First-principles data

We ran PBEsol on the (001) cubic europium telluride surface (space group Fm3̄m, #225) (15.9 Å thick film) and found that its WF is 3.1 eV. Experimentally, EuTe (Fm-3m) has a work function of 3.6 eV.

When the (111) surface of NiSi2 (space group Fm-3m) (15.7 Å film) is calculated with AM05, the WF is 4.6 eV. In the lab, NiSi2 (Fm-3m) shows a work function of 5.03 eV.

When the (100) orthorhombic Ag₂NiSn surface (space group Pmn2₁, #31) (6.8 Å thick film) is calculated with PBEsol, the WF is 4.7 eV.

We ran optB88-vdW on the (010) orthorhombic ordered W₀.₆Mo₀.₄ surface (space group Fmmm, #69) (6.7 Å thick film) and found that its WF is 5.1 eV.

We ran PBE+D3(BJ) on an atomically thin sheet of monoclinic ordered Zr₀.₅Ti₀.₅Se₂ (space group P2/m, #10) (2 ML) and found that its WF is 5.3 eV.

When Al substituting for Ge in a sheet of GeSe (5.56% Al) is calculated with PW91, the WF is 3.9 eV.

When the (001) surface of MnP-type PdGe (space group Pnma) (12.4 Å film) is calculated with PBE, the WF is 4.4 eV.

We ran PBEsol on an atomically thin sheet of rhombohedral ReSTe (space group R3m, #160) (1 layer thick) (remark: doubtful) and found that its WF is 4.7 eV.

When the (010) orthorhombic SnSi₂CGe₂ surface (space group Imm2, #44) (5.8 Å thick film) is calculated with PBE, the WF is 4.8 eV.

When the (110) surface of W (space group Im-3m) (11.3 Å film) is calculated with optB88-vdW, the WF is 5.0 eV. When it is measured, the work function is 5.25 eV ((110) face, clean surface).

When the (001) FeB-type titanium monoboride surface (6.8 Å thick film) is calculated with PBEsol, the WF is 3.7 eV.

When the (112̄0) hexagonal titanium aluminide surface (space group P6̄m2, #187) (8.6 Å thick film) is calculated with PBE, the WF is 3.4 eV.

When the (100) orthorhombic ordered NiGe₀.₅Si₀.₅ surface (space group Pmn2₁, #31) (8.5 Å thick film) is calculated with PBE, the WF is 4.7 eV.

We ran PBEsol on the (112̄0) δ-tungsten mononitride surface (space group P6̄m2, #187) (8.5 Å thick film) and found that its WF is 4.6 eV. When WN (phase not stated) is measured, the work function is 5 eV.

We ran PBE on the (101̄0) SrMg₂ Laves phase surface (5.6 Å thick film) and found that its WF is 2.7 eV.

When the (110) cubic calcium hexaboride surface (space group Pm3̄m, #221) (14.6 Å thick film) is calculated with LDA, the WF is 5.2 eV. In the lab, CaB6 (Pm-3m) shows a work function of 2.9 eV (effective Richardson value, thermionic emission).

When the (100) monoclinic Hf₅ZrN₆ surface (space group C2/m, #12) (4.8 Å thick film) is calculated with PBEsol, the WF is 3.3 eV.

When the (100) tetragonal LaRhSi₃ surface (space group I4mm, #107) (4.2 Å thick film) is calculated with r2SCAN, the WF is 4.1 eV.

We ran PBEsol on the (001) δ′-dititanium nitride surface (6.6 Å thick film) and found that its WF is 3.6 eV.

When the (112̄0) rhombohedral germanium carbide surface (space group R3̄m, #166) (13.0 Å thick film) is calculated with LDA, the WF is 4.7 eV.

We ran PBEsol on the (001) cubic platinum dibismuthide surface (13.4 Å thick film) and found that its WF is 4.0 eV.

We ran PBEsol on the (110) orthorhombic PtAgCu₂ surface (space group Pmm2, #25) (6.6 Å thick film) (remark: doubtful) and found that its WF is 5.0 eV.

When a slab cut parallel to the (110) plane of lithium zinc phosphide (approximately 8 Å thick, with Hg on the outermost Li sites) is calculated with r2SCAN, the WF is 5.0 eV.

We ran PBEsol on the (112̄0) rhombohedral perovskite LaCuO₃ surface (8.2 Å thick film) and found that its WF is 6.1 eV.

We ran PBEsol on the (101̄0) trigonal LiAuSn₂ surface (space group P3̄m1, #164) (7.5 Å thick film) and found that its WF is 3.6 eV.

We ran LDA on an atomically thin sheet of rhombohedral carbon (space group R3̄m, #166) (1 layer thick) (remark: doubtful) and found that its WF is 4.5 eV. When C (graphene, P63/mmc) is measured, the work function is 4.6 eV (monolayer).

We ran PBE on a chlorine atom occupying a bromine lattice site in a sheet of Y₂C₂IBr (site fraction 1/4) (remark: doubtful) and found that its WF is 4.6 eV.

When the (001) rocksalt lutetium bismuthide surface (space group Fm3̄m, #225) (18.4 Å thick film) is calculated with vdW-DF-cx, the WF is 3.9 eV.

We ran RPBE on the (010) orthorhombic CoNiGe₂ surface (space group Pmn2₁, #31) (5.3 Å thick film) and found that its WF is 4.5 eV.

We ran revPBE on a slab cut parallel to the (001) plane of scandium nitride (slab thickness of about 11 Å) (remark: doubtful) and found that its WF is 3.4 eV.

When the (001) surface of Ti3CN2 (space group I4/mmm) (19.1 Å film) is calculated with PBEsol, the WF is 3.0 eV.

We ran r2SCAN on the (112̄0) trigonal Na₂MnN₂ surface (space group P3̄m1, #164) (8.9 Å thick film) (remark: doubtful) and found that its WF is 2.0 eV.